Simulation summary

Crystal, Symmetry, System, Theory, Remark, Mean atomic volume [Å³ per atom], experiment
In3S4, Fd-3m, +1% isotropic strain within the (001) plane, DFT-r2SCAN, -, 24.2, unstrained In3S4 (Fd-3m): volume 22.02 Å³/atom (diffraction)
TiVF6, I4/mmm, -, PET-OMat-S (machine-learned potential), -, 15.8, -
AuBi3O6, P2/m, -, TM, -, 15.2, -
hexagonal NbB2, -, +2.4% isotropic strain within the (10-10) plane, SG4, -, 9.4, -
double perovskite Ca3WO6, -, -, DFT-r2SCAN, -, 13.0, volume 12.91 Å³/atom (diffraction)
Hg2Zn3Se4Te, R3m, at 4 GPa, Stillinger-Weber (force field), -, 24.6, -
C4H16Cl6N2Pt, Immm, at 4 GPa, r2SCAN+D3(BJ), -, 10.6, -
TaTiMn4B2, Amm2, +1.6% [100] uniaxial strain, DFT-r2SCAN, doubtful, 11.7, -